First-principles data

## (0001) AlGeSe surface in No. 164
r2SCAN+rVV10 results
ionisation potential from a semi-local functional: 4.55 eV
electron affinity Eea calculated with a semilocal XC functional: 3.37 eV

## Pd deposited on Rh(100) at 390 K and 0.3 ML/s
PBE hop and exchange barriers with kinetic Monte Carlo results
atoms embedded in the seed layer by exchange: 0.0 %

## CsSiN2H in No. 8
r2SCAN+rVV10 results
cell volume per atom: 16.0 Å^3/atom

## BaGeSi3O9 in No. 173
DFT (r2SCAN) results
magnetic moment per atom: 0.00 μB/atom

## (001) K2Th5Si12 surface in No. 71
DFT (PBE) results
electron work function: 1.67 eV

## (010) LiInF4 surface in No. 60
band alignment in G0W0 (on r2SCAN's bands) results
quasiparticle ionisation energy (IE) from G_0W_0: 12.11 eV
G0W0 electron affinity of the most stable surface: 3.21 eV

## ordered Sr0.25Ca0.75O in No. 221, H at an interstitial site
DFT (r2SCAN) results
E_bind (single H interstitial): -2.64 eV
effective volume of one added hydrogen atom: 5.1 Å³
net cell magnetic moment change ΔM for one added H atom: 1 Bohr magnetons

## niobium-doped WSe2 with a dopant concentration of 10^17.1 cm⁻³, annealed at 425 °C after growth at 600 °C, an anion share of 0.3 and a hydrogen partial pressure of 10^−3.5 bar
Our DFT code (r2SCAN) results
log₁₀ of the free-hole density nh in cm⁻³: 17.02
supersaturation expressed as a chemical potential difference: -1.15 eV

## Li2PbZrF8 in No. 82
hybrid DFT (HSE06) results
theoretical band gap: 6.72 eV

## PbAl2S4 in No. 66
DFT (r2SCAN) results
formation enthalpy: -1.12 eV per atom

## 700 °C-grown ZnTe + 5% MgTe alloy (anion share 0.45, P dopant at 10^17.1 atoms/cm³)
VASP (PBEsol with hybrid band edges) results
log₁₀ of the free-hole density nh in cm⁻³: 17.02
log10(compensating charge concentration [cm^-3]): 13.07
supersaturation expressed as a chemical potential difference: -0.452 eV

## Cl on Si(111)
hybrid DFT (HSE06) results
IE: 6.19 eV
Eea: 5.06 eV

## ZrF4 in No. 14
DFT (r2SCAN) results
cell volume per atom: 12.0 Å^3/atom
experiment: ZrF4 (P42/m): volume = 12.04 Å³/atom (293 K, diffraction)

## UTaO5F in No. 2
r2SCAN+rVV10 results
formation energy with respect to competing phases: 30 meV per atom

## (0001) Ti2SnN surface in No. 194
DFT (r2SCAN) results
electron work function: 4.97 eV

## SrAl2S4 in No. 14
hybrid DFT (HSE06) results
theoretical band gap: 4.20 eV